Calculations on Ga3InSb4 in P3m1 with DFT (r2SCAN) (remark: doubtful) yield a modulus of rigidity (Hill average) of 26.15 GPa, a Young's modulus (Voigt–Reuss–Hill average) of 66.41 GPa, a c$_{11}$ of 84.09 GPa, a c$_{12}$ of 38.02 GPa, a c$_{13}$ of 20.33 GPa and a c$_{33}$ of 107.2 GPa.

Calculations on CoNiCuAl in P4mm with EAM (force field) (remark: doubtful: it relaxed to a cell whose proportions differ from the given one's by over 8%) yield a modulus of rigidity (Hill average) of 35.07 GPa, a Young's modulus (Voigt–Reuss–Hill average) of 94.26 GPa, a c$_{11}$ of 116.8 GPa, a c$_{12}$ of 94.71 GPa, a c$_{13}$ of 94.50 GPa and a c$_{33}$ of 106.2 GPa.

Calculations on zinc-blende MgSe in F-43m with MACE-MPA-0 (machine-learned potential) yield a modulus of rigidity (Hill average) of 19.03 GPa, a Young's modulus (Voigt–Reuss–Hill average) of 50.64 GPa, a c$_{11}$ of 65.10 GPa, a c$_{12}$ of 42.09 GPa and a c$_{44}$ of 26.67 GPa.

With PET-MAD-S 1.6 (machine-learned potential), we obtain for YScAlN$_3$ in P3m1 a modulus of rigidity (Hill average) of 121.6 GPa, a Young's modulus (Voigt–Reuss–Hill average) of 300.3 GPa, a c$_{11}$ of 355.9 GPa, a c$_{12}$ of 123.8 GPa, a c$_{13}$ of 78.93 GPa and a c$_{33}$ of 422.6 GPa.

Calculations on YN in Fm-3m (on the lattice of ScN) with PET-MAD-S 1.6 (machine-learned potential) yield a modulus of rigidity (Hill average) of 216.1 GPa, a Young's modulus (Voigt–Reuss–Hill average) of 550.9 GPa, a c$_{11}$ of 966.9 GPa, a c$_{12}$ of 128.7 GPa, a c$_{44}$ of 134.0 GPa and a ν$_{VRH}$ of 0.275.

With MACE-MPA-0 (machine-learned potential), we obtain for cubic PbTiO$_3$ in Pm$\bar{3}$m (started as Pmmm) a modulus of rigidity (Hill average) of 89.13 GPa, a Young's modulus (Voigt–Reuss–Hill average) of 228.8 GPa, a ν$_{VRH}$ of 0.283, a polycrystalline longitudinal elastic wave velocity v$_l$ of 6.067 km/s, a polycrystalline shear wave velocity of 3.335 km/s and a Θ$_D$ (elastic) of 476.1 K. When PbTiO3 (P4mm) is measured, the Young's modulus is 81 GPa (298 K). When PbTiO3 (tetragonal perovskite, P4mm) is measured, the Poisson's ratio is 0.2. When PbTiO3 (P4mm) is measured, the Debye temperature is 337 K (polycrystal, calorimetric, specific heat).

Calculations on InScAlN$_3$ in P3m1 with PET-MAD-S 1.6 (machine-learned potential) yield a modulus of rigidity (Hill average) of 62.68 GPa, a Young's modulus (Voigt–Reuss–Hill average) of 165.9 GPa, a c$_{11}$ of 245.5 GPa, a c$_{12}$ of 109.7 GPa, a c$_{13}$ of 113.3 GPa and a c$_{33}$ of 244.9 GPa.

Calculations on MgCdZn$_4$S$_6$ in R3m with MACE-MPA-0 (machine-learned potential) yield a modulus of rigidity (Hill average) of 25.16 GPa, a Young's modulus (Voigt–Reuss–Hill average) of 66.62 GPa, a c$_{11}$ of 98.85 GPa, a c$_{12}$ of 48.07 GPa, a c$_{13}$ of 38.72 GPa and a c$_{33}$ of 119.5 GPa.